compound, space group, measured, functional, result
Cu2CdSiTe2S2, Fmm2, -, Boltzmann equation in r²SCAN+rVV10, "coherence fraction κC/(κP + κC) at 300 K from r2SCAN BTE calculations 3.72 %; κL,max/κL,min at 300 K (r2SCAN, BTE) 1.34; lowest directional κL at 300 K (r2SCAN, phonon BTE) 1.95 W/(m·K); mean ratio of phonon line width to phonon frequency at 300 K (DFT-BTE, r2SCAN) 3.05 %; average lattice thermal conductivity at 300 K from the Boltzmann transport equation with r2SCAN 2.38 W/(m·K)"
tetragonal ZnInGaTe4, "I-4, no. 82", -, Boltzmann equation in r²SCAN, "coherence fraction κC/(κP + κC) at 300 K from r2SCAN BTE calculations 0.97 %; κL,max/κL,min at 300 K (r2SCAN, BTE) 1.16; lowest directional κL at 300 K (r2SCAN, phonon BTE) 3.98 W/(m·K); mean ratio of phonon line width to phonon frequency at 300 K (DFT-BTE, r2SCAN) 0.96 %; average lattice thermal conductivity at 300 K from the Boltzmann transport equation with r2SCAN 4.41 W/(m·K)"
beta-NaFeO2-type MgSiN2, -, "thermal conductivity = 23 W/(m K) (polycrystal, 300 K)", Boltzmann equation in r²SCAN, "coherence fraction κC/(κP + κC) at 300 K from r2SCAN BTE calculations 0.53 %; κL,max/κL,min at 300 K (r2SCAN, BTE) 1.13; lowest directional κL at 300 K (r2SCAN, phonon BTE) 53.65 W/(m·K); mean ratio of phonon line width to phonon frequency at 300 K (DFT-BTE, r2SCAN) 0.41 %; average lattice thermal conductivity at 300 K from the Boltzmann transport equation with r2SCAN 58.30 W/(m·K)"
Hf7ZrO16, P1, -, Boltzmann equation in r²SCAN, "coherence fraction κC/(κP + κC) at 300 K from r2SCAN BTE calculations 6.85 %; κL,max/κL,min at 300 K (r2SCAN, BTE) 1.22; lattice thermal conductivity along the least conductive direction at 300 K (r2SCAN) 8.20 W/(m·K); mean ratio of phonon line width to phonon frequency at 300 K (DFT-BTE, r2SCAN) 1.73 %; average lattice thermal conductivity at 300 K from the Boltzmann transport equation with r2SCAN 9.13 W/(m·K)"
orthorhombic ZnGeN2, -, -, Boltzmann equation in r²SCAN, "coherence fraction κC/(κP + κC) at 300 K from r2SCAN BTE calculations 0.00 %; κL,max/κL,min at 300 K (r2SCAN, BTE) 1.07; lattice thermal conductivity along the least conductive direction at 300 K (r2SCAN) 61.9 W/(m·K); mean ratio of phonon line width to phonon frequency at 300 K (DFT-BTE, r2SCAN) 0.70 %; average lattice thermal conductivity at 300 K from the Boltzmann transport equation with r2SCAN 63.95 W/(m·K)"
alpha-quartz SiO2, "P3_221, no. 154", thermal conductivity = 9 W/(m K) (quartz), Boltzmann equation in r²SCAN, "coherence fraction κC/(κP + κC) at 300 K from r2SCAN BTE calculations 6.00 %; κL,max/κL,min at 300 K (r2SCAN, BTE) 1.77; lowest directional κL at 300 K (r2SCAN, phonon BTE) 4.76 W/(m·K); mean relative phonon linewidth at 300 K (r2SCAN) 1.8 %; average lattice thermal conductivity at 300 K (r2SCAN) 5.98 W/(m·K)"
monoclinic Cu2CdSnTe3S, "Cm, no. 8", -, Boltzmann equation in r²SCAN+rVV10, "coherence fraction κC/(κP + κC) at 300 K from r2SCAN BTE calculations 1.82 %; κL,max/κL,min at 300 K (r2SCAN, BTE) 1.34; lowest directional κL at 300 K (r2SCAN, phonon BTE) 3.30 W/(m·K); mean ratio of phonon line width to phonon frequency at 300 K (DFT-BTE, r2SCAN) 2.14 %; r²SCAN+rVV10 κl,avg at T = 300 K 3.93 W/(m·K)"
orthorhombic ZnSnAsP, "I2_12_12_1, no. 24", "ZnSnAsP (alloy, I-42d): thermal conductivity = 2.3 W/(m K) (300 K, flash thermal diffusivity)", Boltzmann equation in r²SCAN, "coherence fraction κC/(κP + κC) at 300 K from r2SCAN BTE calculations 0.39 %; κL,max/κL,min at 300 K (r2SCAN, BTE) 1.10; lowest directional κL at 300 K (r2SCAN, phonon BTE) 22.66 W/(m·K); mean relative phonon linewidth at 300 K (r2SCAN) 0.9 %; average lattice thermal conductivity at 300 K (r2SCAN) 23.91 W/(m·K)"